ordered Sn0.5Ge0.25Si0.25 [P-6m2, no. 187] | r2SCAN | volume: 28.0 Å³ per atom
In2B2AsP3 [Pm, no. 6] | B3PW91 | volume: 18.3 Å³ per atom
Hg3MgS2Se2 [Cmm2, no. 35] | PBEsol (remark: without LO-TO splitting) | highest-frequency Γ mode without LO–TO splitting: 328 cm^-1
In4Al3N7 [R3m, no. 160] | PBEsol | electron effective mass: 0.09 m0
scandium antimonide [P63/mmc, no. 194] | HSE06 | volume: 25.8 Å³ per atom [experimental value: ScSb (Fm-3m): volume = 24.87 Å³/atom (diffraction)]
NbVAl [Imma, no. 74] | rev-vdW-DF2 | calculated energy gap: 0.00 eV
ordered InP0.2Sb0.8 [Imm2, no. 44] | r2SCAN | volume: 33.1 Å³ per atom
NbW [P4/nmm] | PBEsol+DMFT | calculated energy gap: 0.00 eV
MgHgSi2As3P [P1, no. 1] | r2SCAN | softest optical mode frequency at q = 0 (negative if unstable): 50.71 cm^-1
Ba2AgO2F [R-3m] | r2SCAN | softest optical mode frequency at q = 0 (negative if unstable): 46.02 cm^-1 | lattice thermal conductivity at 300 K, averaged over x, y and z: 1.402 W m⁻¹ K⁻¹ | basal-plane (⊥ c) lattice thermal conductivity at T = 300 K: 1.249 W m⁻¹ K⁻¹ | c-axis component of the lattice thermal conductivity tensor at 300 K: 1.706 W m⁻¹ K⁻¹ | average κ_L at 300 K (isotopically pure): 1.404 W m⁻¹ K⁻¹
MgLuAlO4 [Imma, no. 74], ε_[010] = -1%, uniaxial | PBEsol | strain energy: 0.715 meV/atom | uniaxial stress σ (positive in tension): -1.998 GPa
NaSr2AcTe2Se2 [P2/m, no. 10] | MS-B86bl | electron effective mass: 0.46 m0
I8BrCl3 [P1, no. 1] | r2SCAN+D3(BJ) | calculated energy gap: 1.65 eV
CuAl3P2Se2 [P-4m2, no. 115] | PBEsol | elastic stiffness constant C13: 63.82 GPa | elastic stiffness constant C33: 109.6 GPa | elastic stiffness constant C44: 45.72 GPa | polycrystalline Poisson's ratio ν (Hill average): 0.306 | longitudinal sound velocity v_l (polycrystalline): 5.939 km/s | transverse acoustic velocity v_T in polycrystalline form: 3.140 km/s
Cs2NaAsBr2Cl4 [I4/mmm, no. 139] | LDA (remark: doubtful: the cell and its end members may not have kept one structure) | alloy formation enthalpy from the Fm-3m parent compounds Cs2NaAsBr6 and Cs2NaAsCl6: 5.974 meV/atom
Ti6CSb [R-3, no. 148] | PBEsol | elastic stiffness constant C33: 238.0 GPa | elastic stiffness constant C44: 69.39 GPa | polycrystalline Poisson's ratio ν (Hill average): 0.264 | longitudinal sound velocity v_l (polycrystalline): 6.458 km/s | transverse acoustic velocity v_T in polycrystalline form: 3.657 km/s | elastic Debye temperature θ_D: 482.4 K
Mg2Al2Te4Se [P-3m1], +1% uniaxial strain along [1-100] | PET-OMAD-S+D3(BJ) (machine-learned potential) | volume: 26.7 Å³ per atom
ZnCd2HgS4 [P-42m, no. 111] | HSE06 | a-axis lattice constant: 5.779 Å | cell length c: 5.772 Å | theoretical density: 5.333 g/cm³ | average nearest-neighbor distance: 2.438 Å
PtS2Cl2 [C2/m, no. 12], ε_[010] = +0.8%, uniaxial | r2SCAN+D3(BJ) (remark: without LO-TO splitting) | highest-frequency Γ mode without LO–TO splitting: 458 cm^-1
TaSbO5 [P4/nmm, no. 129] | r2SCAN | volume: 14.0 Å³ per atom
Na2LiAu3C6 [R32, no. 155] | WC (remark: doubtful: it includes the strain energy of another functional's geometry) | enthalpy of formation: 0.35 eV/atom
Li2AcBSe3S [Cm, no. 8] | AK13 | electron effective mass: 0.52 m0
Fe2CoPd3 [P2/m] | HSE12s | volume: 14.8 Å³ per atom
Fe2RuAl3 [P4/mmm] | rev-vdW-DF2 | D(E) averaged from about 0.4 eV below to about 0.4 eV above E_F: 1.013 states/eV per atom | spin polarization near the Fermi level: -41.73 % | maximum spin magnetic moment on a single atom: 0.733 μ_B
SrMgZnGa2 [I-4m2, no. 119] | r2SCAN+D3(BJ) | D(E) averaged from about 0.2 eV below to about 0.2 eV above E_F: 0.389 states/eV per atom
Zr2NiP [Amm2, no. 38] | PET-OMat-S (machine-learned potential) | enthalpy of formation: -1.01 eV/atom
InGaTe2 [P4/mmm], at 1.5 GPa | HSEsol (remark: doubtful) | D(E) averaged from about 0.2 eV below to about 0.2 eV above E_F: 0.374 states/eV per atom | average Fermi velocity: 8.381 10⁵ m/s
ZnPbSn2P3Sb [P1, no. 1] | PBE0 | calculated energy gap: 1.09 eV
FeSi-type RuSi [P213], +3% uniaxial strain along [001] | r2SCAN | volume: 13.1 Å³ per atom
MnPtNi4 [Cmmm, no. 65], ε_[100] = -1.5%, uniaxial | HSE06 | net magnetization: 1.34 Bohr magnetons per atom
Co2HfGa [P4/mmm], -1.5% biaxial strain in the (001) plane | MACE-MPA-0 (machine-learned potential) (remark: without LO-TO splitting) | highest-frequency Γ mode without LO–TO splitting: 191 cm^-1
TaPt [Cmcm, no. 63], (010)-plane biaxial strain: +3% | HSE06 | calculated energy gap: 0.00 eV [experimental value: unstrained TaPt (phase not stated): band gap = 0 eV (a metal, no gap)]